{"compound": "TaSbO5", "space_group": "P4/n", "method": "r2SCAN", "low-frequency dielectric constant": 19.1}
{"compound": "Au2HgGeS2Te2", "space_group": "No. 5", "method": "MACE-MPA-0 (machine-learned potential)", "remark": "doubtful: it relaxed to a cell whose proportions differ from the given one's by over 8%", "formation enthalpy [eV/atom]": -0.12}
{"compound": "Ni4ZnSb", "space_group": "No. 12", "method": "MACE-MPA-0 (machine-learned potential)", "remark": "without LO-TO splitting", "highest phonon wavenumber at q = 0 (without LO–TO splitting) [1/cm]": 220}
{"compound": "Cs2MgPbSe4", "space_group": "No. 121", "method": "PBEsol", "remark": "without LO-TO splitting", "highest phonon wavenumber at q = 0 (without LO–TO splitting) [1/cm]": 266}
{"compound": "rutile GeO2", "system": "biaxially strained by -1.5% in the (110) plane", "method": "r2SCAN", "(110) out-of-plane strain [%]": 0.519}
{"compound": "orthorhombic GdScO3", "method": "SevenNet-l3i5 (machine-learned potential)", "lowest zone-centre optic mode frequency (negative when imaginary) [1/cm]": 70.86}
{"compound": "Sc2S3", "space_group": "No. 148", "system": "under 2 GPa", "method": "r2SCAN", "average volume per atom [A^3/atom]": 21.1}
{"compound": "W2B", "space_group": "I4/mcm", "system": "-1.5% biaxial strain in the (110) plane", "method": "PET-OMAD-S (machine-learned potential)", "average volume per atom [A^3/atom]": 11.9, "lab value": "unstrained W2B (I4/mcm): volume 12.26 Å³/atom (diffraction)"}